Formula	Symmetry	System	Method	Remark	Result	experiment
β-TaNO	-	-	PBE0@PBE	-	theoretical smallest valence-to-conduction band gap at the same k-point 4.176 eV	smallest direct gap 2.67 eV (powder, optical)
TiRuO4	P-421m	neutral point defect v_O (next to 2 Ru and 1 Ti), 24-site supercell, all Δμ = 0 relative to the elemental phases	r2SCAN	-	formation energy 3.9 eV	-
monoclinic KO3Cl	P21/m	-	r2SCAN	-	lattice parameter a 4.656 Å; lattice parameter b 5.569 Å; c-axis length 6.902 Å	a = 4.657, b = 5.591, c = 7.099 Å (single crystal, single-crystal X-ray diffraction, on the paper's own axes)
Cr2CO(11-20) surface	P-6m2	slab thickness = 8.2 Å	AM05	doubtful: it includes the strain energy of another functional's geometry	γ_surf 2.3 J/m^2	-
Zn4GeSiO8	I-4	neutral point defect Zn_i, 28-site supercell, all Δμ = 0 relative to the elemental phases	PBE+D3	doubtful: it includes the strain energy of another functional's geometry	formation energy 3.5 eV	-
FeCoB	Fmmm	point defect C_B, 25% C doping	PBE	-	lattice parameter a 4.237 Å; lattice parameter b 7.005 Å; c-axis length 7.133 Å; mean distance between the dopant and its 10 nearest neighbours 2.131 Å; per-atom volume change ΔV/V0 -0.170 %	-
TiNbN2	P-6m2	-	SevenNet-0 (machine-learned potential)	-	heat of formation -1.3 eV/atom	-
Pd2GeSi	Pmn21	-	PBE	-	atomic volume 16 Å3/atom	-
Bi2Sb4Se6Te3	C2/m	-	r2SCAN+D3(BJ)	-	theoretical Eg 0.6 eV	-
Zr2Ti3N5	C2/m	neutral point defect Zr_Ti (site 1 of 2), 30-site supercell, all Δμ = 0 relative to the elemental phases	PBEsol	-	formation energy 0.1 eV	-
Zn2SSe	P-4m2	-	PBEsol0	-	theoretical Eg 3.4 eV	-
Hf3NbN4	Pm-3m	-	r2SCAN	-	lattice parameter a 4.488 Å	-